DFT results

Compound & Symmetry & System & Functional & Volume [Å³/atom] & lab value \\
\hline
anticotunnite lithium oxide & - & +1.5% axial strain in the [001] direction & PET-MAD-S 1.6+D3(BJ) (machine-learned potential) & 7.3 & unstrained Li2O (Fm-3m): volume = 8.22 Å³/atom (diffraction) \\
Ru1 S4 Sr2 & I4/mmm, tetragonal & 4 GPa & PET-MAD-S 1.6 (machine-learned potential) & 21.7 & - \\
Ge5Si8C & R3m & -3% biaxial strain in the (0001) plane & MACE-MPA-0 (machine-learned potential) & 19.2 & - \\
Ca1 I4 Sn1 & C2/m, monoclinic & - & DFT-LDA & 37.5 & - \\
C1 I1 N1 & R3m, rhombohedral & 4 GPa & r²SCAN+D3(BJ)-ATM+SOC & 20.4 & - \\
Ti2 W7 & P-3m1, trigonal & - & PET-OMat-S (machine-learned potential) & 16.1 & - \\
PtPd2Au & P4/mmm & +2% biaxial strain in the (001) plane & HSE12s+SOC & 15.6 & - \\
Hf2O3 & C2/m & -1.5% uniaxial strain along [010] & GGA-PBEsol & 12.6 & - \\